DFT results

When 3C-SiC (4 GPa) is calculated with PBEsol+D3(BJ) (remark: without LO-TO splitting), the highest zone-center phonon is 820 cm-1. When SiC (3C (zinc blende), F-43m) at ambient pressure is measured, the highest zone-centre phonon is 797.5 cm⁻¹ (292 K, FTIR reflectance).

When ZnO in P6_3/mmc, No. 194 is calculated with vdW-DF-cx, the volume is 13.9 Å³/atom. Experimentally, ZnO (P63mc) has a volume of 11.90 Å³/atom (298 K, diffraction).

We ran r²SCAN on Ni2CoMn in Pmmm, No. 47 and found that its density of states within about 0.4 eV of the Fermi level is 0.874 states/eV per atom and its largest spin moment on one atom is 3.371 μB.

We ran GGA-PBE on a sheet of HfSnSSe3 and found that its density of states within about 0.2 eV of the Fermi level is 0.182 states/eV per atom.

We ran HSE06@PBE on Na2SO in P-6m2, No. 187 (5 GPa) and found that its theoretical smallest direct gap is 2.319 eV.

We ran GGA-PBEsol on As2FeGaO6 in R3 (on the lattice of Sb2FeGaO6) and found that its largest spin moment on one atom is 3.948 μB.

When InNaCl4 in R-3m, No. 166 is calculated with GGA-PBEsol (remark: doubtful), the hole mass (harmonic mean over directions) is 1.782 m_e.

We ran MEAM (force field) on L11 CuPt in R-3m, No. 166 (+0.5% equibiaxial strain in (0001)) and found that its energy relative to the unstrained cell is 0.675 meV/atom and its mean in-plane stress, positive in tension is 1.540 GPa.

We ran PET-MAD-S 1.6+D3(BJ) (machine-learned potential) on wurtzite AlSb and found that its shear modulus (Hill average) is 26.92 GPa, its Young's modulus (Hill average) is 69.08 GPa, its elastic constant C11 is 92.88 GPa, its elastic constant C12 is 38.92 GPa, its elastic constant C13 is 26.48 GPa and its elastic constant C33 is 108.1 GPa. Experimentally, AlSb (F-43m) has a shear modulus of 32.5 GPa (isotropic average). Experimentally, AlSb (zincblende, F-43m) has a Young's modulus of 79.4 GPa (isotropic polycrystal average).

When orthorhombic YLaO3 is calculated with r²SCAN, the electron effective mass is 2.16 m_e.

When TiCdO3 in R3c, No. 161 is calculated with SevenNet-0+D3(BJ) (machine-learned potential), the elastic constant C44 is 42.98 GPa, the Poisson's ratio (Hill average) is 0.327, the longitudinal speed of sound in a polycrystal is 5.779 km/s, the transverse speed of sound in a polycrystal is 2.928 km/s and the elastic Debye temperature is 433.0 K. In the lab, TiCdO3 (perovskite structure, Pnma) shows a longitudinal speed of sound of 7.22 km/s (polycrystal, bulk density 6.331 g/cm3) and a transverse speed of sound of 3.93 km/s (polycrystal, bulk density 6.331 g/cm3).

We ran DFT-LDA on a freestanding sheet of ScAsSe2Te (remark: doubtful) and found that its ionization potential is 6.41 eV.

We ran GGA-PBEsol on Pb2RbAsBr2 in P-6m2, No. 187 (remark: doubtful: the gap is so narrow that the bands may be crossed or inverted) and found that its theoretical band gap is 0.08 eV.

We ran vdW-DF-cx on Sn2Fe3Cr3 in P-6m2, No. 187 (uniaxial strain ε = -1% along [0001]) and found that its density of states within about 0.2 eV of the Fermi level is 0.734 states/eV per atom, its spin polarisation near the Fermi level is 17.45 % and its largest spin moment on one atom is 2.137 μB.

We ran EAM (force field) on Co7Mo3W3 in R3m, No. 160 and found that its elastic constant C44 is 60.98 GPa, its Poisson's ratio (Hill average) is 0.329, its longitudinal speed of sound in a polycrystal is 5.173 km/s, its transverse speed of sound in a polycrystal is 2.612 km/s and its elastic Debye temperature is 365.3 K.

We ran LAK on Al2NiRu in P4/mmm, No. 123 (uniaxial strain ε = +1.2% along [001]) and found that its density of states at the Fermi level is 0.353 states/eV per atom and its mean Fermi velocity is 5.159 10⁵ m/s.

We ran r²SCAN on NbVC2 in Fd-3m, No. 227 and found that its density of states within about 0.4 eV of the Fermi level is 0.429 states/eV per atom and its energy relative to the R-3m order is 0.434 meV/atom.

When SnSiGeAs4 in P2, No. 3 is calculated with GGA-PBE, the volume is 25.0 Å³/atom.

We ran MS2 on B2 FeCo and found that its magnetic moment is 2.37 μB/atom. Measurements on it find a saturation moment per atom of 2.35 μB (CsCl type (B2), atomically ordered).

We ran GGA-PBEsol on HfTi2CrN4 in Pmmm, No. 47 (-2% equibiaxial strain in (001)) and found that its lattice constant a is 2.965 Å, its lattice constant b is 4.209 Å, its lattice constant c is 6.034 Å, its density is 8.429 g/cm³, its mean distance to the nearest neighbour is 2.064 Å and its shortest distance from Ti to its first shell of neighbours is 2.049 Å.

When Hf2N2O in P-3m1 is calculated with r²SCAN, the volume is 11.7 Å³/atom.

We ran LAK on Pb3Sn2ZnSe6 in P4mm and found that its theoretical smallest direct gap is 0.584 eV.

When ordered W0.25Mo0.75S2 in Imm2, No. 44 is calculated with rev-vdW-DF2, the volume is 17.9 Å³/atom.

We ran GGA-PBEsol on AlB2-type ZrB2 in P6/mmm, No. 191 and found that its density is 6.191 g/cm³, its mean distance to the nearest neighbour is 2.058 Å, its lattice constant a is 3.156 Å, its lattice constant c is 3.508 Å and its mean distance from the Zr site to its 12 nearest neighbours is 2.529 Å. As measured, ZrB2 (P6/mmm) has a density of 6.085 g/cm³ and a = 3.15, c = 3.53 Å (AlB2 type).